Within r2SCAN meta-GGA, GeSiO3 (space group R-3) (remark: doubtful) is found to have a volume per atom of 13 A^3/atom.
Within PET-OMAD-S (machine-learned potential), Pb₅S₂Se₃ (space group #139) (+3% biaxial strain in the (001) plane) is found to have a volume per atom of 29 A^3/atom.
Na₂ScAsS₄ (space group #10) was studied in DFT-LDA, where its volume per atom equals 19 A^3/atom.
Within SCAN, BaCa₂P₂ (space group #164) (+3% uniaxial strain along [11-20]) is found to have a volume per atom of 31 A^3/atom.
Experimentally, ScCo (Pm-3m) has a volume of 15.55 Å³/atom (diffraction). Within DFT (PBEsol), ScCo (space group Pm-3m) is found to have a volume per atom of 15 A^3/atom.
Within HSE06 hybrid DFT, Z phase (TaCrN) is found to have a volume per atom of 11 A^3/atom.
In experiments on KNaZnO2 (P21/c), the volume is 15.13 Å³/atom (diffraction). KNaZnO₂ (space group #15) was studied in SevenNet-0 (machine-learned potential), where its volume per atom equals 16 A^3/atom.
NiAl₅ (space group #12) was studied in PET-OMAD-S (machine-learned potential), where its volume per atom equals 15 A^3/atom.
Within HSE12s, TaV₃P₂ (space group #107) is found to have a volume per atom of 13 A^3/atom.
Within SCAN, MgSn₃ (space group #221) is found to have a volume per atom of 25 A^3/atom.
Within PET-OMat-S (machine-learned potential), Mg₂CdZnO₄ (space group #115) (at 6 GPa) is found to have a volume per atom of 13 A^3/atom.
Within r2SCAN meta-GGA, HfZrRu₂Sb₂ (space group #115) (+2.4% uniaxial strain along [110]) is found to have a volume per atom of 21 A^3/atom.
Within HSE06 hybrid DFT, ZrZnAl₂ (space group #123) (at 1.5 GPa) is found to have a volume per atom of 17 A^3/atom.
Cd₂Rh₂Ge (space group #12) was studied in N12, where its volume per atom equals 17 A^3/atom.
Within HSE06 hybrid DFT, stannite copper manganese tin selenide (space group #121) (+1% biaxial strain in the (001) plane) is found to have a volume per atom of 24 A^3/atom.
HfTi₂V₆Mn₃ (space group #71) (-2.4% biaxial strain in the (001) plane) was studied in HSE06 hybrid DFT, where its volume per atom equals 13 A^3/atom.
Within PBEsol+U, BeCd₄S₅ (space group #119) is found to have a volume per atom of 22 A^3/atom.
La₅C (space group #166) was studied in SG4, where its volume per atom equals 30 A^3/atom.
Within DFT (PBEsol), Mo₂RuIr₅Al₄ (space group #139) (+1.6% uniaxial strain along [100]) is found to have a volume per atom of 14 A^3/atom.
Measurements on ZrGeO4 (I41/a) at ambient pressure find a volume of 10.41 Å³/atom (diffraction). zirconium germanate (space group #65) (at 6 GPa) was studied in rigid-ion Morse (force field), where its volume per atom equals 11 A^3/atom.
Within N12, Ta₂SiB (space group #194) is found to have a volume per atom of 14 A^3/atom.
CaAg₂Sn₂ (space group #69) was studied in vdW-DF2, where its volume per atom equals 28 A^3/atom.
Within MACE-MPA-0 (machine-learned potential), YbNi2Si2 (space group I4/mmm) (-1.5% biaxial strain in the (100) plane) is found to have a volume per atom of 15 A^3/atom.
As measured, unstrained Sn (I41/amd) has a volume of 27.05 Å³/atom (diffraction). beta-tin (space group #141) (+0.5% uniaxial strain along [100]) was studied in r²SCAN+rVV10, where its volume per atom equals 27 A^3/atom.
MgCdSi₂Sb₂As₂ (space group #5) was studied in DFT (PBEsol), where its volume per atom equals 26 A^3/atom.
Hf₂ZrGa₃ (space group #65) (+1.5% biaxial strain in the (001) plane) was studied in rMS-RPBEl, where its volume per atom equals 19 A^3/atom.
WHfS₄ (space group #187) was studied in rVV10, where its volume per atom equals 20 A^3/atom.
Within WC, K2ScCl5 (space group P4/mmm) is found to have a volume per atom of 31 A^3/atom.
germanium diselenide (space group #122) (-3% biaxial strain in the (110) plane) was studied in DFT (PBEsol), where its volume per atom equals 26 A^3/atom.
Within vdW-DF2, Mg₂Cd₃SSe₄ (space group #44) is found to have a volume per atom of 30 A^3/atom.
Within SCAN, VW₂B₂ (space group #127) is found to have a volume per atom of 11 A^3/atom.
Within WC, TiZrGe2As2 (space group P4mm) is found to have a volume per atom of 17 A^3/atom.